Computed values

1. Hf3SSe2Te3 [No. 156], ε_biax = -4.5% in the (0001) plane: rVV10 (remark: without LO-TO splitting) ω_max(Γ) 300 cm⁻¹
2. Y4Fe4BC3 [No. 107]: HSE06 theoretical E_gap 0.00 eV
3. Ru3CdAl4 [No. 47]: PBEsol min. optical phonon freq. at Γ (imag. as negative) 95.35 cm⁻¹, EPC constant λ 0.197, 300 K electron mean free path 18.09 nm
4. Ca3GeO [No. 74], ε_biax = +2.25% in the (001) plane: r2SCAN+D3(BJ) theoretical E_gap 0.32 eV [measured: Ca3GeO (Imma): optical gap 0.8 eV (from a Tauc plot for a direct gap, at room temperature, by diffuse reflectance, on a pressed powder)]
5. C11b Ti2Pd: PET-OMAD-S (machine-learned potential) Hill-averaged shear modulus GH 48.84 GPa, aggregate Young's modulus Y (VRH) 131.0 GPa, elastic modulus C11 196.9 GPa, elastic modulus C12 110.2 GPa, elastic modulus C13 124.9 GPa, elastic modulus C33 141.1 GPa
6. CsK2Cu3As2 [No. 166]: PET-OMat-S (machine-learned potential) compression modulus 23 GPa
7. Ag2GaAlO4 [No. 187]: PBEsol min. optical phonon freq. at Γ (imag. as negative) 22.19 cm⁻¹, mean electronic dielectric constant ε∞ 6.180, direction-averaged lattice contribution to the thermal conductivity at 300 K 24.68 W m⁻¹ K⁻¹, κL perpendicular to c at 300 K 26.68 W m⁻¹ K⁻¹, average κL at 300 K (isotopically pure) 25.01 W m⁻¹ K⁻¹, zero-frequency electronic refractive index (directional average) 2.486
8. Cs2TeF4Br2 [No. 139]: PBEsol mean electronic dielectric constant ε∞ 2.772, zero-frequency electronic refractive index (directional average) 1.665, Δn (ne − no) 0.328
9. MgCdSSe [No. 156]: WC directionally averaged hole effective mass (harmonic mean) 0.483 m₀
10. SrAcGaO4 [No. 107]: HISS+SOC theoretical minimum direct band gap 5.582 eV
11. MoW3Ir2Cu2 [No. 21]: r²SCAN crystal density 16.80 g/cm^3, average nearest-neighbor distance ⟨dNN⟩ 2.644 angstrom, unit-cell edge length a 5.288 angstrom, unit-cell edge length b 8.184 angstrom, cell parameter along the c axis 5.295 angstrom, average bond length from W to its 12 closest atoms 2.730 angstrom
12. Sc3FeRh2 [No. 123]: optB88-vdW DOS within ~0.2 eV of EF 0.727 states/eV per atom, largest atomic spin magnetic moment 0.000 μ_B
13. Pd2SiGe2 [Cm]: BLYP DOS within ~0.2 eV of EF 0.386 states/eV per atom
14. MgCdZn2S4 [No. 160], uniaxial strain ε = -2.4% along [11-20]: PBEsol (remark: without LO-TO splitting) ω_max(Γ) 382 cm⁻¹
15. GaScAl2N4 [No. 8]: PBEsol min. optical phonon freq. at Γ (imag. as negative) 165.8 cm⁻¹, mean electronic dielectric constant ε∞ 7.195, zero-frequency electronic refractive index (directional average) 2.682
16. NbRuCo2 [No. 123], under +4.5% shear between [001] and [110]: SCAN+rVV10 DOS within ~0.2 eV of EF 0.860 states/eV per atom, average Fermi velocity 3.608 10⁵ m/s, energy relative to the unstrained structure 14.44 meV/atom, tangential stress 8.301 GPa
17. BaSiF6 [Fm-3m], +3% biaxial strain in the (001) plane: vdW-DF-cx cell volume per atom 20.9 Å^3/atom [measured: unstrained BaSiF6 (R-3m): volume 13.08 Å³/atom (diffraction)]
18. Rh2PdSi2 [No. 127]: SevenNet-0 (machine-learned potential) elastic modulus C44 30.22 GPa, Poisson's ratio (Hill) 0.421, speed of sound (longitudinal, polycrystalline) 5.332 km s⁻¹, isotropic aggregate VS 1.973 km s⁻¹, Debye temperature from elastic wave velocities 278.2 K
19. SiGe3O8 [No. 81]: PBEsol cell volume per atom 15.7 Å^3/atom
20. Ru3Ge2 [No. 164]: r²SCAN cell volume per atom 15.0 Å^3/atom
21. ilmenite-type CaPbO3 [R-3]: PBEsol (remark: without LO-TO splitting) ω_max(Γ) 536 cm⁻¹
22. TiAg [No. 51]: PBEsol DOS within ~0.2 eV of EF 1.130 states/eV per atom, average Fermi velocity 2.914 10⁵ m/s, degree of spin polarisation around EF -5.28 %, largest atomic spin magnetic moment 0.312 μ_B
23. Cu2CdSiSeTe3 [Cm], -3% uniaxial strain along [100]: HSE06 min. optical phonon freq. at Γ (imag. as negative) 45.16 cm⁻¹
24. CuAlSeS [No. 8]: SevenNet-0 (machine-learned potential) formation enthalpy -0.64 eV per atom